Simulation summary

Calculations on Cu<sub>4</sub>Zn<sub>5</sub> [I4/mmm] ((001) in-plane biaxial strain of +1%) with r²SCAN yield a lattice parameter a of 8.229 Å, a cell length c of 3.385 Å, a theoretical density of 8.419 g/cm³, a mean nearest-neighbour (NN) spacing of 2.550 Å, a shortest Zn nearest-neighbour distance of 2.547 Å and a longest Zn bond length in the first coordination shell of 2.849 Å.

Calculations on V<sub>3</sub>Rh<sub>3</sub>Co<sub>2</sub> [Immm] (under 4 GPa) with GGA-PBEsol yield a lattice parameter a of 3.544 Å, a cell parameter along the b axis of 3.683 Å, a cell length c of 14.93 Å, a theoretical density of 9.878 g/cm³, a mean nearest-neighbour (NN) spacing of 2.481 Å and a shortest Co nearest-neighbour distance of 2.413 Å.

With HSE06+D3, we obtain for W<sub>2</sub>MoSe<sub>6</sub> [P-6m2] a lattice parameter a of 3.265 Å, a cell length c of 20.27 Å, a theoretical density of 8.321 g/cm³, a mean nearest-neighbour (NN) spacing of 2.512 Å, a shortest W nearest-neighbour distance of 2.514 Å and a longest W bond length in the first coordination shell of 2.514 Å.

Calculations on CdZr<sub>3</sub>C<sub>2</sub> [P6<sub>3</sub>/mmc] with r²SCAN yield a lattice parameter a of 3.346 Å, a cell length c of 20.62 Å, a theoretical density of 6.810 g/cm³ and a mean nearest-neighbour (NN) spacing of 2.440 Å.

With HSE, we obtain for BaBe2ZnB2O6F2 [P-3] (at 8 GPa) a lattice parameter a of 4.550 Å, a cell length c of 7.348 Å, a theoretical density of 4.742 g/cm³, a mean nearest-neighbour (NN) spacing of 1.578 Å, a shortest Ba nearest-neighbour distance of 2.655 Å and a longest Ba bond length in the first coordination shell of 2.894 Å. Experimentally, BaBe2ZnB2O6F2 (P-3) at ambient pressure has a = 4.6, c = 7.704 Å (293 K, X-ray diffraction).

Calculations on Sc<sub>8</sub>C<sub>2</sub>N<sub>2</sub>Se<sub>3</sub>S [C2/m] ((001) in-plane biaxial strain of -1.5%) with r²SCAN yield a lattice parameter a of 11.80 Å, a cell parameter along the b axis of 6.822 Å, a cell length c of 7.245 Å, a theoretical density of 4.615 g/cm³, a mean nearest-neighbour (NN) spacing of 2.397 Å and a shortest N nearest-neighbour distance of 2.305 Å.

Calculations on Zr<sub>2</sub>Pt<sub>2</sub>Se<sub>7</sub>Te [P3m1] with r²SCAN+D3(BJ) yield a lattice parameter a of 3.790 Å, a cell length c of 23.10 Å, a theoretical density of 7.241 g/cm³, a mean nearest-neighbour (NN) spacing of 2.621 Å, a shortest Te nearest-neighbour distance of 2.613 Å and a longest Te bond length in the first coordination shell of 2.613 Å.

With GGA-PBEsol, we obtain for CaCu5-type LaNi5 [P6/mmm] a lattice parameter a of 4.914 Å, a cell length c of 3.918 Å, a theoretical density of 8.761 g/cm³, a mean nearest-neighbour (NN) spacing of 2.489 Å, a shortest Ni nearest-neighbour distance of 2.419 Å and a longest Ni bond length in the first coordination shell of 2.457 Å. Measurements on it find a = 5.018 Å (X-ray diffraction) and a density of 8.3 g/cm³.